- paraelectric SbSI: hybrid DFT (HSE06) theoretical E_gap 2.29 eV [experiment: optical gap = 1.95 eV (paraelectric, 300 K, optical absorption edge)]
- HgSbS3 (P-1): hybrid DFT (HSE06) theoretical E_gap 1.92 eV
- Pt2P3S (P-1): hybrid DFT (HSE06) theoretical E_gap 1.20 eV
- Na2LiNb3O9 (P3c1): evGW0 theoretical E_gap 5.28 eV
- tetragonal double perovskite Ba2YTaO6: DD-r²SCANH with spin-orbit coupling theoretical E_gap 5.99 eV [experiment: Ba2YTaO6 (Fm-3m): band gap = 4.6 eV (powder, diffuse reflectance)]
- TlGaNH (P3m1): HSE06+D3 theoretical E_gap 0.00 eV
- LiBaAs (P-6m2): hybrid DFT (HSE06) theoretical E_gap 1.22 eV
- ThPtPo (P4/nmm): DFT (r2SCAN) theoretical E_gap 0.00 eV
- HgIn2Se2 (P-6m2): DD-r²SCANH with spin-orbit coupling theoretical E_gap 1.58 eV
- PON (Pna2_1): hybrid DFT (HSE06) theoretical E_gap 6.92 eV
- Cs2AgScF6 (Fm-3m): DFT (r2SCAN) theoretical E_gap 4.26 eV
- SrMgZn4P4 (C2/m): evGW0 theoretical E_gap 1.32 eV
- BaScO2(OH) (Pm): DD-r²SCANH with spin-orbit coupling theoretical E_gap 5.66 eV
- Sr2AlHO3 (I4mm): an optimally tuned hybrid with spin-orbit coupling theoretical E_gap 6.28 eV
- LiYMgSb2 (P3m1): hybrid DFT (HSE06) theoretical E_gap 0.86 eV
- NaScS2 (R-3m): hybrid DFT (HSE06) theoretical E_gap 2.74 eV
- Bi3SbBrCl3 (C2/m): hybrid DFT (HSE06) theoretical E_gap 0.96 eV
- PtSnS (P2_13): hybrid DFT (HSE06) theoretical E_gap 1.15 eV
- Rb2SnBr2Cl2 (I4/mmm): hybrid DFT (HSE06) theoretical E_gap 1.91 eV
- InTeCl (Pnnm): G0W0 with spin-orbit coupling theoretical E_gap 2.76 eV
- LiInHPO3 (C2): hybrid DFT (HSE06) theoretical E_gap 3.26 eV
- AcAgPo2 (P21/c): hybrid DFT (HSE06) theoretical E_gap 0.76 eV
- LiCaHg (P-6m2): DFT (r2SCAN) theoretical E_gap 0.00 eV
- BaPb2F6 (I4/mmm): hybrid DFT (HSE06) theoretical E_gap 5.42 eV